First-principles data

compound; symmetry; case; experiment; method; volume per atom [Å^3/atom]
SnSi3O8; R3m, #160; at 7.5 gigapascals; -; DFT-LDA; 18
BiScAl2O6; I-42m; at 4 GPa; -; DFT (PBEsol); 10
Zr2N2S; Immm; -; Zr2N2S (P-3m1): volume 14.43 Å³/atom (diffraction); revPBE; 17
TaVSe5; I4mm; at 0.5 GPa; -; DFT (PBEsol); 36
wurtzite HgS; P63mc, #186; -; HgS (F-43m): volume 25.05 Å³/atom (diffraction); BLYP; 29
HfGeSi2O8; R3m, #160; -; -; DFT (PBE); 21
In3GaTe4; I422, #97; -1.6% [001] uniaxial strain; -; optB88-vdW; 33
ThCr2Si2-type BaRh2As2; -; -; -; PET-MAD-S 1.6 (machine-learned potential); 21